- In4Sb3As (P-43m): GGA-PBEsol lattice constant a 6.415 angstrom, density ρ 5.657 g cm⁻³, ⟨d_NN⟩ 2.731 angstrom
- monoclinic ordered Hf0.125Ti0.875Si (Pm): GGA-PBEsol lattice constant a 5.006 angstrom, lattice parameter b 7.282 angstrom, c-axis lattice parameter 6.523 angstrom, density ρ 5.156 g cm⁻³, ⟨d_NN⟩ 2.480 angstrom, β angle of the conventional unit cell 90.31 degrees
- rhombohedral ordered Sn1.5Ge1.5N4 (R3), +0.8% isotropic strain within the (0001) plane: GGA-PBE lattice constant a 10.27 angstrom, c-axis lattice parameter 6.287 angstrom, density ρ 5.957 g cm⁻³, ⟨d_NN⟩ 1.915 angstrom, shortest N nearest-neighbour distance 1.851 angstrom, longest N–X distance (X = first-shell neighbor) 2.073 angstrom
- rhombohedral ordered Cd0.5Zn0.5Se (R3m): GGA-PBEsol lattice constant a 4.132 angstrom, c-axis lattice parameter 20.45 angstrom, density ρ 5.533 g cm⁻³, ⟨d_NN⟩ 2.490 angstrom, shortest Zn nearest-neighbour distance 2.433 angstrom, longest Zn–X distance (X = first-shell neighbor) 2.495 angstrom
- ZnTiPt2 (Fm-3m): r²SCAN lattice constant a 6.208 angstrom, density ρ 13.97 g cm⁻³, ⟨d_NN⟩ 2.688 angstrom
- NaCuH2O2 (C2): GGA-PBEsol lattice constant a 6.077 angstrom, lattice parameter b 6.077 angstrom, c-axis lattice parameter 2.941 angstrom, density ρ 3.686 g cm⁻³, ⟨d_NN⟩ 1.396 angstrom, β angle of the conventional unit cell 90.27 degrees
- rock-salt YbS (Fm-3m): GGA-PBE (remark: doubtful) lattice constant a 5.651 angstrom, ⟨d_NN⟩ 2.826 angstrom; vs expt.: a = 5.68 Å
- tetragonal Co3Cu3Sb2 (P-4m2): GGA-PBEsol lattice constant a 3.736 angstrom, c-axis lattice parameter 7.474 angstrom, density ρ 9.728 g cm⁻³, ⟨d_NN⟩ 2.628 angstrom
- rhombohedral BaF2HfO2 (R3m): GGA-PBE lattice constant a 3.884 angstrom, c-axis lattice parameter 20.52 angstrom, density ρ 7.171 g cm⁻³, ⟨d_NN⟩ 2.214 angstrom, shortest F nearest-neighbour distance 2.240 angstrom, longest F–X distance (X = first-shell neighbor) 2.934 angstrom
- rhombohedral ordered W0.5Mo0.5 (R-3m), under 3 GPa pressure: GGA-PBEsol lattice constant a 2.960 angstrom, c-axis lattice parameter 12.46 angstrom, density ρ 14.75 g cm⁻³, ⟨d_NN⟩ 2.689 angstrom, shortest W nearest-neighbour distance 2.689 angstrom, longest W–X distance (X = first-shell neighbor) 2.960 angstrom
- rhombohedral AsClGeYb (R3m): rev-vdW-DF2 lattice constant a 3.928 angstrom, c-axis lattice parameter 22.67 angstrom, density ρ 5.856 g cm⁻³, ⟨d_NN⟩ 2.660 angstrom
- monoclinic AsCr11MnP6 (Pm): GGA-PBE lattice constant a 8.768 angstrom, lattice parameter b 3.445 angstrom, c-axis lattice parameter 8.780 angstrom, β angle of the conventional unit cell 119.9 degrees
- orthorhombic Al8CuIr2Pt (C222): GGA-PBEsol lattice constant a 5.234 angstrom, lattice parameter b 8.439 angstrom, c-axis lattice parameter 8.429 angstrom, density ρ 7.662 g cm⁻³, ⟨d_NN⟩ 2.577 angstrom
- tetragonal Al6CuPt2 (I4/mmm), +0.75% isotropic strain within the (001) plane: GGA-PBE lattice constant a 4.191 angstrom, c-axis lattice parameter 17.62 angstrom, density ρ 6.605 g cm⁻³, ⟨d_NN⟩ 2.550 angstrom, shortest Cu nearest-neighbour distance 2.530 angstrom, longest Cu–X distance (X = first-shell neighbor) 2.530 angstrom
- TiHf2NbC4 (C2/m), +0.8% biaxial strain in the (100) plane: r²SCAN lattice constant a 10.58 angstrom, lattice parameter b 3.226 angstrom, c-axis lattice parameter 5.582 angstrom, density ρ 9.666 g cm⁻³, ⟨d_NN⟩ 2.250 angstrom, shortest Hf nearest-neighbour distance 2.282 angstrom
- zinc-blende mercury selenide (F-43m): r²SCAN lattice constant a 6.193 angstrom, density ρ 7.817 g cm⁻³, ⟨d_NN⟩ 2.682 angstrom; vs expt.: a = 6.08 Å (zincblende), density 8.245 g/cm³ (298 K)
- monoclinic yttrium oxyorthogermanate (C2/c), +0.8% isotropic strain within the (001) plane: GGA-PBE lattice constant a 15.05 angstrom, lattice parameter b 6.976 angstrom, c-axis lattice parameter 10.55 angstrom, density ρ 4.670 g cm⁻³, ⟨d_NN⟩ 1.936 angstrom, shortest Ge nearest-neighbour distance 1.763 angstrom; vs expt.: Y2GeO5 (C2/c): b = 6.829 Å (300 K, powder XRD, on the paper's own axes); unstrained Y2GeO5 (phase not stated): density 4.83 g/cm³
- orthorhombic yttrium orthoaluminate (Imma): GGA-PBEsol lattice constant a 5.193 angstrom, lattice parameter b 7.409 angstrom, c-axis lattice parameter 5.238 angstrom, density ρ 5.402 g cm⁻³, ⟨d_NN⟩ 1.955 angstrom, closest interatomic contact involving aluminum 1.881 angstrom; vs expt.: YAlO3 (perovskite, Pnma): density 5.35 g/cm³ (from unit-cell volume)
- trigonal ordered ZrW0.5Mo0.5S4 (P3m1), under 2 GPa pressure: PBE+D3(BJ) lattice constant a 3.310 angstrom, c-axis lattice parameter 23.52 angstrom, density ρ 5.347 g cm⁻³, ⟨d_NN⟩ 2.474 angstrom, shortest Zr nearest-neighbour distance 2.509 angstrom, longest Zr–X distance (X = first-shell neighbor) 2.518 angstrom
- rhombohedral CNZr2 (R-3m), +1% isotropic strain within the (0001) plane: GGA-PBE lattice constant a 3.324 angstrom, c-axis lattice parameter 16.05 angstrom, density ρ 6.762 g cm⁻³, ⟨d_NN⟩ 2.336 angstrom, shortest Zr nearest-neighbour distance 2.332 angstrom, longest Zr–X distance (X = first-shell neighbor) 2.347 angstrom
- hexagonal Co2Cs2F9K (P63/mmc): PBE+U lattice constant a 6.216 angstrom, c-axis lattice parameter 15.11 angstrom
- tetragonal AuMn2Zn (P4/mmm), +2% uniaxial deformation along [110]: GGA-PBEsol lattice constant a 3.214 angstrom, c-axis lattice parameter 5.588 angstrom, density ρ 10.71 g cm⁻³, ⟨d_NN⟩ 2.636 angstrom, shortest Mn nearest-neighbour distance 2.616 angstrom, longest Mn–X distance (X = first-shell neighbor) 3.214 angstrom
- Ge2SSe (Pmn21), -3% biaxial strain in the (010) plane: rev-vdW-DF2 lattice constant a 3.672 angstrom, lattice parameter b 21.82 angstrom, c-axis lattice parameter 4.233 angstrom, density ρ 5.019 g cm⁻³, ⟨d_NN⟩ 2.491 angstrom, shortest Ge nearest-neighbour distance 2.449 angstrom
- trigonal ordered In0.25Ga0.25Al0.5N (P3m1), -2% isotropic strain within the (0001) plane: GGA-PBE lattice constant a 3.185 angstrom, c-axis lattice parameter 10.77 angstrom, density ρ 5.166 g cm⁻³, ⟨d_NN⟩ 1.931 angstrom, shortest Al nearest-neighbour distance 1.873 angstrom, longest Al–X distance (X = first-shell neighbor) 1.932 angstrom